First-principles data

Cs3TaSeTe3 (space group R3m) was studied in PET-OMat-S (machine-learned potential), where its volume equals 49.3 Å^3/atom.

Within r2SCAN, MoCuZn (space group P4mm, no. 99) is found to have a volume of 13.6 Å^3/atom.

Within N12, BaMg₂Sb₂ (space group P3̄m1, no. 164) is found to have a volume of 31.4 Å^3/atom. As measured, it has a volume of 31.92 Å³/atom (diffraction).

InHfIr2 (space group I4/mmm) was studied in PET-OMat-S (machine-learned potential), where its volume equals 17.2 Å^3/atom.

BaLa2Au (space group P4mm) was studied in r²SCAN+SOC, where its volume equals 36.1 Å^3/atom.

Within r²SCAN+SOC, RhAgCu₄ (space group P4/mmm, no. 123) is found to have a volume of 12.9 Å^3/atom.

ordered Mg₀.₈Zn₀.₂O (space group Immm, no. 71) (at a pressure of 2 GPa) was studied in WC, where its volume equals 9.5 Å^3/atom.

Within optB86b-vdW, Na₂AcLuSe₄ (space group P2/m, no. 10) is found to have a volume of 27.3 Å^3/atom.